Simulation summary

## Y2Ir6B in Fm-3m, biaxially strained by +2% in the (001) plane, cell otherwise fixed
DFT-HSE06 results
calculated energy gap: 0.00 eV

## C14H16N2Se6 in P-1, at p = 4 GPa
HSE06+D3(BJ) results
calculated energy gap: 1.34 eV

## coronene (C24H12)
M06-2X results
calculated energy gap: 5.17 eV
measured: C24H12 (P21/c): optical gap = 2.8 eV (film, 100 nm, electron energy-loss spectroscopy)

## In7GaTe3Se5 in P3m1, at 1.5 GPa
rev-vdW-DF2 results
calculated energy gap: 0.00 eV

## NbIr2 in Fd-3m
HSE12 results
calculated energy gap: 0.00 eV

## Hf3Pd2Pb3 in P-62m
DFT-HSE06 results
calculated energy gap: 0.00 eV

## Zr2HfSn2Se10 in P3m1
DFT-HSE06 results
calculated energy gap: 1.04 eV

## Ti4Ru3 in R-3, at the lattice parameters of Ti4Co3
DFT-r2SCAN results
calculated energy gap: 0.00 eV

## Co10Au2In3Bi in Pmmm
DFT-PBEsol results
calculated energy gap: 0.00 eV

## RhCo3Ni in Imm2
HISS results
calculated energy gap: 0.00 eV

## ScBN2 in P3m1
HSEsol results
remark: doubtful: the gap is so narrow that the bands may be crossed or inverted
calculated energy gap: 0.13 eV

## In7GaSe4S4 in P3m1, +1.5% uniaxial strain along [0001]
BEEF-vdW results
calculated energy gap: 0.85 eV

## W2MoCo2Ni7 in C2/m, (010) plane strained biaxially by -4.5%
DFT-PBEsol results
calculated energy gap: 0.00 eV

## alpha-BaCu2Se2, biaxially strained by +3% in the (001) plane, cell otherwise fixed
DFT-PBEsol results
calculated energy gap: 0.46 eV
measured: unstrained BaCu2Se2 (Pnma): band gap = 1.63 eV (diffuse reflectance)

## okayamalite (Ca2B2SiO7), uniaxial strain ∥ [100]: +2%
DFT-HSE06 results
calculated energy gap: 7.58 eV

## Pb7S5SeTe in R3m
DFT-HSE06 results
calculated energy gap: 0.87 eV